Simulation summary

| formula | symmetry | case | theory | remark | result | experimental value |
|---|---|---|---|---|---|---|
| monoclinic elemental silicon | C2/m, #12 | - | SCAN+rVV10 | - | theoretical direct band gap 0.747 eV | Si (Fd-3m): smallest direct gap = 3.4 eV (298 K, at Γ) |
| monoclinic Ag2HgZrS2Te2 | C2, #5 | - | evGW0@r²SCAN | - | theoretical direct band gap 1.419 eV | - |
| monoclinic Sn2Ge3O8 | C2/m, #12 | with the lattice vectors of Zn2Ge3O8 | DD-RSH-CAM | - | theoretical direct band gap 3.119 eV | - |
| GaBNAs | Cmm2 | - | rev-vdW-DF2 | doubtful: the gap is so narrow that the bands may be crossed or inverted | theoretical direct band gap 0.282 eV | - |
| MgGaSiN3 | Cc | +2% biaxial strain in the (001) plane | PBE0 | - | theoretical direct band gap 5.473 eV | - |
| monoclinic ordered LiGaS1.5Te0.5 | C2, #5 | - | vdW-DF3-opt2 | - | theoretical direct band gap 2.364 eV | - |
| cubic calcium difluoride | - | (110) plane strained biaxially by -3% | PBEsol | - | theoretical direct band gap 7.551 eV | unstrained CaF2 (fluorite, Fm-3m): smallest direct gap = 11.7 eV (single crystal, Γ15-Γ1 interband transition, above exciton peak, reflection spectra) |
| trigonal In4Ga2Se5S | P3m1, #156 | - | B3PW91 | - | theoretical direct band gap 1.539 eV | - |
| orthorhombic PbHg2S2Se | Cmc21, #36 | - | HSE06 | - | theoretical direct band gap 2.189 eV | - |
| wurtzite InP | P63mc | +1.5% shear strain between [0001] and [1-100] | r²SCAN | - | theoretical direct band gap 1.089 eV | InP (P63mc): band gap = 1.42 eV (nanostructure, 300 K, photoluminescence) |
| rhombohedral Hf3Si3N8 | R3, #146 | (0001) plane strained biaxially by +4.5% | HSE06@PBE | - | theoretical direct band gap 4.000 eV | - |
| triclinic C22H19NOSe | P1, #1 | - | HSE06+D3(BJ) | - | theoretical direct band gap 3.138 eV | - |
| trigonal PbCd2SeTe2 | P3m1, #156 | external pressure of 2 GPa | r²SCAN+SOC | - | theoretical direct band gap 0.555 eV | - |
| monoclinic PdSnSe3 | C2/m, #12 | - | v2-sregTM | - | theoretical direct band gap 1.065 eV | - |
| tetragonal ordered Sr0.5Ca0.5F2 | P4/mmm, #123 | (001) plane strained biaxially by -1% | HSE06 | - | theoretical direct band gap 9.110 eV; E(ε) − E(0) 1.488 meV per atom; direction-averaged in-plane stress σip (positive for tension) -1.598 GPa | - |
| monoclinic WSe3O12 | C2, #5 | +2% axial strain along [001] at fixed cross-section | N12 | doubtful: the gap is so narrow that the bands may be crossed or inverted | theoretical direct band gap 0.120 eV | - |
| orthorhombic ordered In0.4Ga0.6P | Imm2, #44 | (100) plane strained biaxially by -0.8% | DD-RSH-CAM | - | theoretical direct band gap 2.069 eV | In0.4Ga0.6P (alloy, F-43m): optical gap = 1.85 eV (continuous film 3-3.5 nm thick on GaP(111), made by In ion implantation and annealing, optical absorption edge extrapolation) |
| monoclinic LaSc6InN8 | C2/m, #12 | - | PBE0 | - | theoretical direct band gap 1.380 eV | - |
| triclinic Sc2SnTeSe4 | P1, #1 | - | evGW0@r²SCAN | - | theoretical direct band gap 2.278 eV | - |
| monoclinic MgSn2I6 | C2/m, #12 | - | LDA | - | theoretical direct band gap 2.159 eV | - |
| rhombohedral ordered In0.25Sc0.75N | R3m, #160 | - | HSE06 | - | theoretical direct band gap 2.802 eV | - |
| hexagonal InGaO3 | - | - | HSEsol | - | theoretical direct band gap 3.381 eV | InGaO3 (β-Ga2O3 type, C2/m): band gap = 3.3 eV (approximate) |
| orthorhombic ordered Sn0.25Ge0.75Te | Pmmm, #47 | external pressure of 0.5 GPa | B3LYP | - | theoretical direct band gap 0.468 eV | - |
| monoclinic C7H4Cl2O | P21, #4 | (001) plane strained biaxially by +1.5% | HSE06+D3 | - | theoretical direct band gap 3.878 eV; E(ε) − E(0) 0.019 meV per atom; direction-averaged in-plane stress σip (positive for tension) 0.236 GPa | - |